Formula	Space group	Functional	Result	observed
AgSiTeO6	C2/c	r²SCAN	pressure derivative of the band gap 4.1 meV/GPa; theoretical V(dE_g/dV) -0.46 eV; theoretical dE_g^dir/d ln V -0.32 eV; fractional change in magnetic moment per fractional change in volume -0.06; hydrostatic bulk modulus 112 GPa	-
Na2HgO2	No. 139	r²SCAN	pressure derivative of the band gap -52.5 meV/GPa; theoretical V(dE_g/dV) 2.49 eV; theoretical dE_g^dir/d ln V 2.26 eV; hydrostatic bulk modulus 47.4 GPa	-
Sr2ZnPN	No. 11	r²SCAN	pressure derivative of the band gap -13.5 meV/GPa; theoretical V(dE_g/dV) 0.79 eV; hydrostatic bulk modulus 58.9 GPa	-
monoclinic GaTe	No. 12	r2SCAN+rVV10	pressure derivative of the band gap -131 meV/GPa; theoretical V(dE_g/dV) 2.55 eV; theoretical dE_g^dir/d ln V 2.27 eV; hydrostatic bulk modulus 19.5 GPa	bulk modulus 36.1 GPa (high-pressure diffraction)